Calculated properties

Crystal  Space group  Case  Method  Average volume per atom [A^3/atom]  observed
NaLi$_{3}$Se$_{2}$  No. 115  -  r²SCAN  20.0  -
Sc$_{2}$ZrPd$_{3}$  No. 123  -  MACE-MPA-0 (machine-learned potential)  18.4  -
CoNi3Pd2  P2/m  -  GGA-PBEsol  11.9  -
WO3  P-421m  -  HSE  13.9  WO3 (P21/c): volume 13.24 Å³/atom (diffraction)
YFe$_{2}$GeSi  No. 107  -  GGA-PBEsol  15.0  -
V$_{5}$Pd  No. 65  -  MS-PBEl  13.5  -
KGaC  P63/mmc  -  r²SCAN+D3(BJ)  17.7  -
La2Cu2GeSn  P-6m2  -  GGA-PBEsol  22.7  -
MgCd$_{3}$S$_{2}$Se$_{2}$  No. 160  -  HSE  21.0  -
ZrPtGe  No. 187  -  TM  16.9  ZrPtGe (Pnma): volume 16.91 Å³/atom (295 K, diffraction)
cubic rhenium trioxide  -  +1.5% [111] uniaxial strain  r²SCAN+D3(BJ)-ATM  13.2  unstrained ReO3 (Pm-3m): volume 13.02 Å³/atom (diffraction)
Sr$_{2}$CdSb$_{2}$  No. 36  -  HSE  34.1  -